Task: estimate the DFT (r2SCAN) result for SiS<sub>2</sub> (silicon disulfide) in P3<sub>2</sub>21, No. 154 (at 4.5 GPa) (remark: without LO-TO splitting).
Answer: top zone-centre optical mode 568 cm^-1
Experiment gives SiS2 (bulk chain structure of edge-sharing tetrahedra, Ibam) at ambient pressure a highest zone-centre phonon of 630 cm⁻¹ (Raman).

Task: estimate the rVV10 result for BiSeBr (bismuth selenobromide) in P2<sub>1</sub>/m, No. 11 (remark: without LO-TO splitting).
Answer: top zone-centre optical mode 169 cm^-1
When BiSeBr (Pnma) is measured, the highest zone-centre phonon is 180 cm⁻¹ (film, Raman).

Q: What does hybrid DFT (HSE06) give for La<sub>2</sub>ScAg in P4mm, No. 99 (remark: without LO-TO splitting)?
A: The top zone-centre optical mode is 158 cm^-1.

Q: What does DFT (LDA) give for NiSi<sub>2</sub> (nickel disilicide) in Fm-3m, No. 225 (+1.5% biaxial strain in the (110) plane) (remark: without LO-TO splitting)?
A: The top zone-centre optical mode is 346 cm^-1.